First-principles data

| compound | space group | experimental value | method | remark | net magnetization [μ_B/atom] |
|---|---|---|---|---|---|
| GeSi38BC39As | No. 1 | - | r2SCAN | - | 0.00 |
| B15PN16 | No. 36 | - | HSE06+D3 | - | 0.00 |
| monoclinic Pt3Si | - | - | r2SCAN | - | 0.00 |
| U3Ni3Sb4 | No. 220 | - | r2SCAN+rVV10 | the magnetic order is undecided | 0.20 |
| CaPt2Sn | Cmcm | - | r2SCAN | - | 0.00 |
| Hg2Cd5Zn2Te3Se6 | No. 1 | - | r2SCAN+rVV10 | - | 0.00 |
| Pb7MoS24 | No. 6 | - | r2SCAN+rVV10 | the magnetic order is undecided | 0.06 |
| Ni3CuAl4 | No. 229 | - | r2SCAN | - | 0.00 |
| hcp gadolinium metal | No. 194 | saturation moment per atom = 7.63 μB (low-temperature saturation magnetization) | r2SCAN | - | 7.93 |
| CsYCdSe3 | Cmcm | - | r2SCAN+rVV10 | - | 0.00 |
| ThPd3Be2 | P6/mmm | - | r2SCAN | the magnetic order is undecided | 0.06 |
| chalcopyrite zinc tin diarsenide | No. 122 | - | r2SCAN+rVV10 | - | 0.00 |
| KThPt4 | No. 216 | - | r2SCAN | - | 0.00 |
| Li2Ru4Ga3 | No. 139 | - | r2SCAN+rVV10 | - | 0.00 |
| zinc diazide (Zn(N3)2) | No. 5 | - | r2SCAN+rVV10 | - | 0.00 |
| PbLaS | No. 59 | - | r2SCAN+rVV10 | - | 0.00 |
| La3Ni2Si2 | No. 71 | - | r2SCAN | - | 0.00 |
| CsZr8Ga2Si4As2 | No. 65 | - | r2SCAN | - | 0.00 |
| TiTa2V2O10 | No. 113 | - | HSE06 | the magnetic order is undecided | 0.00 |
| Gd2V2O2Se3 | No. 166 | - | r2SCAN | - | 0.00 |
| GeBi4Br2 | No. 166 | - | r2SCAN+D4 | - | 0.00 |
| CaSnF6 | No. 148 | - | r2SCAN+rVV10 | - | 0.00 |
| NaTlTa2O7 | Imma | - | r2SCAN+rVV10 | - | 0.00 |
| CaZr4O9 | No. 12 | - | r2SCAN | - | 0.00 |